2H-tungsten diselenide (space group P6₃/mmc), +1% biaxial strain parallel to (0001), zero out-of-plane strain by PBE+D3(BJ) -> mh* (harmonic average over directions) 0.794 m₀, E_strain 2.778 meV/atom, half-trace of the in-plane stress tensor (compression negative) 2.280 GPa [lab value: WSe2 (1H monolayer, P63/mmc): hole mass 0.42 m_e (monolayer, doped, scanning SET compressibility)]
YSc5In2N8 (space group R3m), +4.5% uniaxial strain along [11-20] by r2SCAN -> mh* (harmonic average over directions) 0.553 m₀, uniaxial normal stress (compression negative) 13.43 GPa
GeHf₂O₆ (space group C2) by PBEsol (remark: doubtful) -> mh* (harmonic average over directions) 4.068 m₀
InGa₂AlS₆ (space group R3) by revPBE+D3(BJ) -> mh* (harmonic average over directions) 0.637 m₀
Ti₂N₂O (space group Cmc2₁) by r2SCAN (remark: doubtful) -> mh* (harmonic average over directions) 1.885 m₀
Hg11Ga4P4Cl16 (space group C2/m), +2% uniaxial strain along [001], other dimensions held by LDA (remark: doubtful) -> mh* (harmonic average over directions) 2.224 m₀, E_strain 2.029 meV/atom
NaCu₂Br₃ (space group Cmcm) by PBE (remark: doubtful) -> mh* (harmonic average over directions) 2.235 m₀
WCrO₆ (space group Amm2) by rev-vdW-DF2 -> mh* (harmonic average over directions) 1.554 m₀